{"compound": "WC-type TaC", "space_group": "P-6m2", "method": "PBE", "remark": "without LO-TO splitting", "highest-frequency Γ mode without LO–TO splitting [cm-1]": 494}
{"compound": "tetragonal Pb2RuSnO6", "space_group": "P4/mmm", "method": "MACE-MPA-0 (machine-learned potential)", "remark": "without LO-TO splitting", "highest-frequency Γ mode without LO–TO splitting [cm-1]": 704}
{"compound": "GaAlP2", "space_group": "R3m", "method": "GFN1-xTB (tight binding)", "remark": "without LO-TO splitting", "highest-frequency Γ mode without LO–TO splitting [cm-1]": 370}
{"compound": "cubic Li2CdPd", "space_group": "Fm-3m", "method": "PET-OMat-S (machine-learned potential)", "remark": "without LO-TO splitting", "highest-frequency Γ mode without LO–TO splitting [cm-1]": 384}
{"compound": "t-ZrO2", "system": "-3.6% (001) biaxial strain", "method": "PBE", "remark": "without LO-TO splitting", "highest-frequency Γ mode without LO–TO splitting [cm-1]": 693, "lab value": "unstrained ZrO2 (tetragonal, P42/nmc): highest zone-centre phonon = 648 cm⁻¹ (powder, Raman spectroscopy)"}
{"compound": "cubic KTaO3", "space_group": "Pm-3m", "system": "+2% (001) biaxial strain", "method": "PBE", "remark": "without LO-TO splitting", "highest-frequency Γ mode without LO–TO splitting [cm-1]": 507, "lab value": "unstrained KTaO3 (Pm-3m): highest zone-centre phonon = 543 cm⁻¹ (powder, 300 K, infrared reflectivity)"}
{"compound": "AlN", "system": "ε_biax = +1.5% in the (0001) plane, all other strains zero", "method": "PBEsol", "remark": "without LO-TO splitting", "highest-frequency Γ mode without LO–TO splitting [cm-1]": 695, "lab value": "AlN (F-43m): highest zone-centre phonon = 646 cm⁻¹ (film, infrared spectroscopic ellipsometry)"}
{"compound": "tetragonal Ba2ZrTiO6", "space_group": "P4mm", "system": "-3% (001) biaxial strain", "method": "PBEsol", "remark": "without LO-TO splitting", "highest-frequency Γ mode without LO–TO splitting [cm-1]": 845}
{"compound": "monoclinic GeCSi2O8", "space_group": "C2", "method": "MACE-MPA-0 (machine-learned potential)", "remark": "without LO-TO splitting", "highest-frequency Γ mode without LO–TO splitting [cm-1]": 1114}
{"compound": "δ′-NbN", "space_group": "P63/mmc", "system": "+0.5% biaxial strain in the (0001) plane", "method": "PBEsol", "remark": "without LO-TO splitting", "highest-frequency Γ mode without LO–TO splitting [cm-1]": 657}
{"compound": "SiO2", "space_group": "I41/amd", "method": "SevenNet-0+D3(BJ) (machine-learned potential)", "remark": "without LO-TO splitting", "highest-frequency Γ mode without LO–TO splitting [cm-1]": 903, "lab value": "SiO2 (P42/mnm): highest zone-centre phonon = 966.2 cm⁻¹ (Raman)"}
{"compound": "Mg2HgSeTe2", "space_group": "I-4m2", "system": "+3.6% biaxial strain in the (001) plane, other dimensions held", "method": "PBEsol", "remark": "without LO-TO splitting", "highest-frequency Γ mode without LO–TO splitting [cm-1]": 247}